Simulation summary

Q: What does PBEsol give for ordered KBaAs₀.₅P₀.₅ (space group P4̄m2) (remark: doubtful)?
A: The low-frequency dielectric constant is 10.6.

Task: estimate the HSE06+D3(BJ) result for ordered Si₀.₇₅Ge₀.₂₅TeI (space group P1) (-2.25% biaxial strain in the (010) plane).
Answer: volume per atom 32.2 Å³ per atom

Task: estimate the HSE06 result for ZrIrGe (space group P-62m) (remark: doubtful: it includes the strain energy of another functional's geometry).
Answer: enthalpy of formation -1.06 eV per atom

Q: What does CAM-B3LYP give for ordered Cd₀.₂₅Zn₀.₇₅Te (space group P4̄m2) (+1.6% biaxial strain in the (001) plane)?
A: The calculated energy gap is 4.26 eV.

Task: estimate the PBEsol result for AsAuBa₂ (space group R3m).
Answer: conduction-band effective mass 0.37 m₀

Q: What does PET-OMAD-S (machine-learned potential) give for C₃Ti₅V (space group P31m)?
A: The volume per atom is 12.5 Å³ per atom.

Q: What does HSE06 give for ordered LiSn₀.₅Ge₀.₅Se₁.₅S₀.₅ (space group Cm)?
A: The D_calc is 4.082 g/cm3, the mean nearest-neighbour (NN) spacing is 2.398 angstrom, the unit cell dimension a is 8.475 angstrom, the b is 9.584 angstrom, the cell parameter along the c axis is 6.094 angstrom and the angle between the a and c axes of the conventional cell is 128.8 degrees.

Task: estimate the Stillinger-Weber (force field) result for CdTe (at 4 GPa).
Answer: volume per atom 30.5 Å³ per atom
Measurements on CdTe (F-43m) at ambient pressure find a volume of 34.01 Å³/atom (diffraction).

Task: estimate the PET-OMAD-S (machine-learned potential) result for GeHfO₈Si₂ (space group Immm).
Answer: G_Hill 136.3 GPa, VRH Young's modulus 346.5 GPa, polycrystalline Poisson's ratio ν (Hill average) 0.271, longitudinal wave velocity of the polycrystalline aggregate 8.233 km/s, aggregate shear-wave velocity V_S 4.614 km/s and Debye temperature from elastic constants 724.2 K

Task: estimate the r2SCAN result for Au₂Mg₃ (space group R3̄m) (on the lattice of Au2Ag3).
Answer: mean nearest-neighbour (NN) spacing 2.856 angstrom and mean distance between the magnesium site and the 12 closest atoms 2.927 angstrom

Q: What does PBEsol give for AuCu₃Sb₈ (space group C2/m)?
A: The longitudinal wave velocity of the polycrystalline aggregate is 3.686 km/s, the aggregate shear-wave velocity V_S is 1.669 km/s and the Debye temperature from elastic constants is 196.1 K.

Task: estimate the LDA result for BiRh₄Sb₃Zr₄ (space group P4̄3m).
Answer: orientationally averaged effective hole mass (harmonic average) 0.422 m₀ and formation energy referenced to the F4̄3m phases of ZrRhSb and ZrRhBi 1.743 meV per atom

Q: What does mBEEF give for AcCuSeO6 (space group P312)?
A: The highest spin moment of any atom is 0.961 μB.

Task: estimate the r2SCAN+rVV10+SOC result for Mg₂PbS₂Se₂Sn (space group Cm) (+1% uniaxial strain along [001]).
Answer: strain energy per atom 0.417 meV per atom and applied uniaxial stress (σ > 0 for tension) 0.587 GPa

Task: estimate the PBEsol result for B20 RuGe (space group P213) (+2.25% biaxial strain in the (111) plane).
Answer: strain energy per atom 16.85 meV per atom and avg. in-plane stress (+ = tension) 8.215 GPa

Q: What does PBEsol give for IrPt3Rh4 (space group R-3m) (remark: without LO-TO splitting)?
A: The top zone-centre optical mode is 237 cm^-1.

Q: What does r2SCAN give for SrRu2O6 (space group P-31m) (-1.5% biaxial strain in the (0001) plane)?
A: The volume per atom is 13.5 Å³ per atom.

Task: estimate the PBEsol result for ordered Mg₀.₅Cd₀.₅Se (space group P2₁/m).
Answer: volume per atom 24.2 Å³ per atom

Task: estimate the optB88-vdW result for TaRhNiAu (space group I-4m2).
Answer: mean density of states in a window of roughly ±0.2 eV centred on E_F 0.411 states/eV per atom and Fermi-surface average of v_F 4.846 10⁵ m/s

Task: estimate the PBEsol+DMFT result for PdAuO2 (space group P63/mmc).
Answer: largest long-lived d-shell local moment in the paramagnetic state 0.061 μB, largest instantaneous d-shell magnetic moment 0.674 μB and quasiparticle mass enhancement factor m*/m_b 1.024

Task: estimate the MS0 result for CMg₂OSc₆ (space group Fm3̄m).
Answer: enthalpy of formation -0.85 eV per atom

Task: estimate the r2SCAN result for Be₆S₂Se₅Zn (space group R3m).
Answer: orientationally averaged effective hole mass (harmonic average) 0.488 m₀

Task: estimate the B1WC result for ordered Ga₀.₈₇₅Al₀.₁₂₅Se (space group P3m1).
Answer: calculated energy gap 1.84 eV

Q: What does TPSS give for Ag2B2TeS2Se (space group C2) (remark: doubtful: the cell and its end members may not have kept one structure)?
A: The formation energy referenced to the C2 phases of Ag₂B₂S₃Se and Ag₂B₂Te₃Se is -7.590 meV per atom.